With r2SCAN meta-GGA, we obtain for Fe5B2Si (I4/mcm) a net magnetic moment of 1.41 μB per atom. Experimentally, Fe5B2Si (I4/mcm) has a saturation moment per atom of 1.133 μB (tetragonal Cr5B3 type, ceramic, 5 K, SQUID magnetometry). With LAK, we obtain for AlCo₂La₂As (P4mm) ((001) in-plane biaxial strain of +1.5%) a net magnetic moment of 0.34 μB per atom. With PBE+U, we obtain for Mn6OF11 (Amm2) a net magnetic moment of 1.06 μB per atom. Calculations on Al₃Gd₂Mg (P6₃/mmc) with PBE+U yield a net magnetic moment of 2.56 μB per atom.